DFT (PBEsol) predicts that NiAuSn8 intermetallic (No. 21) (under uniaxial strain of -2.25% in the [010] direction) (remark: doubtful) has a strain energy of 3.633 meV per atom.

HSE06 hybrid DFT gives a free-standing 2D crystal of Sc3BiSe2Te4 (remark: doubtful) an ionization potential (IP) of 6.18 eV.

GFN1-xTB (tight binding) predicts that h-BN (P63/mmc) (+1% biaxial strain in the (0001) plane) (remark: doubtful) has a mh* (harmonic average over directions) of 1.274 m_0.

DFT (PBE) gives PtSn2 (P31m) a heat of formation of -0.33 eV atom⁻¹.

PBE0 gives lithium magnesium zirconium oxide (Li2MgZrO4) (No. 119) (under uniaxial strain of +0.8% in the [001] direction) a calculated electronic band gap of 5.47 eV.

HSE06@PBE gives Li2NbSbO6 (R3) a calculated minimum direct band gap of 5.023 eV.

MACE-MPA-0 (machine-learned potential) predicts that ZrFeBC (P4mm) has a G_Hill of 50.83 GPa, an E_VRH of 140.2 GPa, an elastic tensor component C11 of 316.3 GPa, an elastic tensor component C12 of 159.9 GPa, an elastic tensor component C13 of 115.2 GPa and an elastic tensor component C33 of 331.5 GPa.

DFT (PBE) predicts that ordered Hg0.5Zn0.5Se0.5Te0.5 (No. 160) (under biaxial strain of +2.4% in the (0001) plane) (remark: without LO-TO splitting) has a top zone-centre optical mode of 192 1/cm.

DFT (PBE) gives strontium titanium oxide (SrTiO3) (No. 38) (under uniaxial strain of -3% in the [001] direction) a cell volume per atom of 12.1 Å³ per atom. Measurements on unstrained SrTiO3 (Pm-3m) find a volume of 11.85 Å³/atom (diffraction).

MACE-MPA-0 (machine-learned potential) gives Fe2Zr2AsI (No. 160) a cell volume per atom of 17.2 Å³ per atom.

DFT (PBE) gives Sb (Pm-3m) (at 2 GPa) an average Fermi velocity of 16.09 10⁵ m/s.

HSE06 hybrid DFT predicts that cerium zirconium oxide (Ce3ZrO8) (No. 12) (under biaxial strain of +1.5% in the (100) plane) has a calculated electronic band gap of 3.62 eV.

DFT (PBEsol) predicts that ordered Al0.5Ga0.5B2N3 (No. 6) (under biaxial strain of -2% in the (001) plane) has a strain energy of 13.30 meV per atom and a mean biaxial stress (tension positive) of -14.39 GPa.

DFT (PBE) gives Pb4Nb2O9 (P-3m1) a cell volume per atom of 16.4 Å³ per atom.

DFT-LDA gives chromium molybdenum carbide (CrMoC2) (No. 123) a calculated electronic band gap of 0.00 eV.

DFT (PBE) predicts that RuNiAl2 (P4/mmm) (+3% shear strain between [100] and [001]) has a minimum optical phonon frequency ω_min at the Γ point (imaginary modes negative) of 156.5 1/cm.

DFT-LDA predicts that Cu2CaSr2Bi2O8 (No. 139) has a heat of formation of -2.11 eV atom⁻¹.

r2SCAN meta-GGA predicts that Fe2CoPt2Ir3 (Pmm2) has a near-Fermi-level density of states (DOS, window half-width ≈ 0.2 eV) of 0.742 states/eV per atom, a degree of spin polarisation around EF of 11.85 % and a highest spin moment of any atom of 3.303 μB.

DFT (PBE) gives gadolinium palladium phosphide (GdPd2P2) (No. 139) a cell volume per atom of 16.9 Å³ per atom.

AM05 predicts that Hg4ZnS2Se3 (Imm2) has a cell volume per atom of 26.6 Å³ per atom.

DFT (PBE) gives a free-standing 2D crystal of tantalum rhodium telluride (TaRhTe4) (remark: doubtful: the result may owe much to the strain of another method's geometry) a near-Fermi-level density of states (DOS, window half-width ≈ 0.2 eV) of 0.154 states/eV per atom.

HSE06@PBE predicts that K3Sb2Cl9 (No. 150) (under biaxial strain of -1.5% in the (0001) plane) has a calculated electronic band gap of 3.09 eV.

PET-OMat-S (machine-learned potential) predicts that thorium germanide (Th3Ge2) (No. 127) (under biaxial strain of -1.5% in the (001) plane) has a strain energy of 5.817 meV per atom and a mean biaxial stress (tension positive) of -2.336 GPa.

PW91+SOC gives a sheet of LaYGeI2 (-0.75% biaxial strain in its plane) (remark: doubtful: the gap is so narrow that the bands may be inverted) an electron band mass of 0.23 m_0.